DFT results

Compound  Symmetry  Case  Theory  Result  lab value
Te2SeSO8  Cm, no. 8  under uniaxial strain of -1.6% in the [100] direction  DFT-r2SCAN  calculated electronic band gap 3.29 eV  -
HfTi2Ga4  Immm, no. 71  at a pressure of 8 GPa  HISS  volume 15.4 A^3/atom  -
A15 Nb3Si  Pm-3n, no. 223  (001) biaxial strain, ε = -0.75%  DFT-PBEsol  volume 16.0 A^3/atom  unstrained Nb3Si (Pm-3m): volume 18.79 Å³/atom (diffraction)
Sc4In3N7  I4/mmm, no. 139  at a pressure of 3 GPa  DFT-r2SCAN  CBM effective mass 0.34 mₑ  -
Co7Al  Fm-3m, no. 225  -  DFT-PBEsol  electronic DOS in a window of about ±0.2 eV centered on the Fermi energy 1.334 states/eV per atom; spin polarization near the Fermi level -63.09 %; G_Hill 90.57 GPa; Young's modulus (Voigt–Reuss–Hill average) 239.2 GPa; second-order elastic constant C11 285.2 GPa; second-order elastic constant C12 190.8 GPa  -
SrRuO3  Imma, no. 74  -  DFT-r2SCAN  formation energy -2.09 eV/atom  -
Sc2YAlN4  Cm, no. 8  -  DFT-HSE06  density 4.629 g cm⁻³; average nearest-neighbour interatomic distance 2.095 Å; a 13.44 Å; cell length b 4.543 Å; cell length c 9.230 Å; angle between the a and c axes of the conventional cell 90.06 °  -
Cr2PdTe6  P-31m, no. 162  -  PBEsol+SOC  electronic DOS in a window of about ±0.2 eV centered on the Fermi energy 0.459 states/eV per atom; maximum local spin moment 2.784 μ_B; largest single-atom μ_orb (magnitude) 0.012 μ_B  -